Simulation summary

compound & space group & system & method & result & experiment \\
\hline
GaN3Sc2 & Cmcm & - & HSE06 & calculated smallest direct gap 2.480 eV & - \\
C30H20 & P-1 & at 2 GPa & HISS & calculated smallest direct gap 2.227 eV & - \\
Br3La & P63/mmc & - & revM06 & calculated smallest direct gap 5.810 eV & Br3La (P63/m): band gap = 5.9 eV \\
Br3Cd3Sb & Pm & - & HSE06 & calculated smallest direct gap 1.384 eV & - \\
Al2BaBi2O7 & R32 & -2% uniaxial strain along [0001] & HSE06 & calculated smallest direct gap 4.742 eV; energy relative to the unstrained cell 1.959 meV/atom; uniaxial stress, positive in tension -1.549 GPa & - \\
C4Cl6Ge2O4Ru & P21/c & at 1 GPa & HSE06+D3 & calculated smallest direct gap 4.430 eV & - \\
kesterite Ag2S4SiZn & - & -4.5% biaxial strain in the (001) plane, other dimensions held & HSE06 & calculated smallest direct gap 3.287 eV; energy relative to the unstrained cell 43.95 meV/atom; mean in-plane stress, positive in tension -8.089 GPa & unstrained Ag2S4SiZn (monoclinic, Pc): band gap = 3.28 eV (direct) \\
Bi2O6Sr & P-31m & - & DD-r2SCANH & calculated smallest direct gap 3.617 eV; median energy of the optical transitions 9.573 eV & - \\